{"formula": "HfO8Zr3", "sg": "Pmm2, no. 25", "case": "+2% biaxial strain in the (010) plane", "xc": "optB88-vdW", "computed band gap [eV]": 4.1}
{"formula": "monoclinic indium monoselenide", "sg": "C2/m, no. 12", "measured": "InSe (phase not stated): band gap 1.26 eV (bulk)", "xc": "TASK", "computed band gap [eV]": 1.8}
{"formula": "wurtzite boron phosphide", "measured": "BP (zinc blende, F-43m): band gap 2.0 eV", "xc": "PBE0", "computed band gap [eV]": 2.5}
{"formula": "AlAs2Ga2P", "sg": "Imm2, no. 44", "xc": "GW (G0W0@PBEsol)", "computed band gap [eV]": 1.9}
{"formula": "cobalt aluminide", "sg": "P213, no. 198", "measured": "CoAl (Pm-3m): band gap 0 eV (metallic, no gap)", "xc": "DFT (PBE)", "computed band gap [eV]": 0.0}
{"formula": "zinc-blende GaN", "sg": "F-43m", "case": "on the lattice of AlN", "measured": "unstrained GaN (cubic, F-43m): band gap 3.3 eV", "xc": "GW (G0W0@PBE)", "computed band gap [eV]": 3.6}
{"formula": "Ti3Nb2N5", "sg": "R-3m", "case": "+2.4% shear strain between [11-20] and [0001]", "xc": "DFT-LDA", "computed band gap [eV]": 0.0}
{"formula": "Rb4Se4Zr", "sg": "P-43m, no. 215", "xc": "HSE06 hybrid DFT", "computed band gap [eV]": 3.7}
{"formula": "SnSe2", "case": "sheet", "xc": "PBE0@PBE", "computed band gap [eV]": 2.1}
{"formula": "calcite-type gallium borate", "sg": "R-3c, no. 167", "case": "-2.4% biaxial strain in the (0001) plane", "xc": "DFT (PBEsol)", "computed band gap [eV]": 4.5}
{"formula": "CGeSiSn", "sg": "P3m1, no. 156", "case": "at 8 GPa", "xc": "DFT (PBEsol)", "computed band gap [eV]": 0.0}
{"formula": "GeSn", "sg": "I-4m2, no. 119", "case": "+3.6% uniaxial strain along [110]", "xc": "revPBE", "computed band gap [eV]": 0.0}
{"formula": "CoPb3S4", "sg": "Cmmm, no. 65", "xc": "DFT (PBEsol)", "remark": "not the ground state", "computed band gap [eV]": 0.0}
{"formula": "CsCl-type cesium bromide", "sg": "Pm-3m, no. 221", "case": "+2.4% biaxial strain in the (110) plane", "measured": "unstrained CsBr (CsCl type, Pm-3m): band gap 7.3 eV (mostly low-temperature values)", "xc": "HSE06@PBE", "computed band gap [eV]": 5.6}
{"formula": "AgAu4GaLa2", "sg": "R-3m, no. 166", "xc": "r2SCAN meta-GGA", "computed band gap [eV]": 0.0}
{"formula": "Ba2PbSn3O9", "sg": "P4/mmm", "xc": "HSE06 hybrid DFT", "computed band gap [eV]": 2.2}
{"formula": "CuLa2RuSb4", "sg": "P-4m2, no. 115", "case": "+0.5% biaxial strain in the (100) plane", "xc": "DFT (PBE)", "computed band gap [eV]": 0.0}
{"formula": "rocksalt silver bromide", "case": "started as rocksalt", "measured": "band gap 2.7 eV (indirect)", "xc": "PW91", "computed band gap [eV]": 0.6}
{"formula": "Mn2SSe", "sg": "C2/m, no. 12", "case": "-0.8% uniaxial strain along [001]", "xc": "HSE06 hybrid DFT", "computed band gap [eV]": 2.2}
{"formula": "AlIn2N4Sc", "sg": "Pm, no. 6", "xc": "revTPSS", "computed band gap [eV]": 0.9}
{"formula": "rock-salt AgCl", "sg": "Fm-3m", "measured": "band gap 3.0 eV", "xc": "GW (G0W0@PBE)", "computed band gap [eV]": 2.4}
{"formula": "Mn2SeTe", "sg": "P-6m2, no. 187", "measured": "Mn2SeTe (alloy, P63mc): band gap 2.7 eV (film, UV-visible optical transmission)", "xc": "DFT (PBE)", "computed band gap [eV]": 0.0}
{"formula": "SnSi2Ge3", "sg": "P3m1", "case": "+2% biaxial strain in the (0001) plane", "xc": "r2SCAN+rVV10", "computed band gap [eV]": 0.0}
{"formula": "InSe5Sr2Y", "sg": "Cmc21, no. 36", "xc": "DFT (PBEsol)", "computed band gap [eV]": 1.3}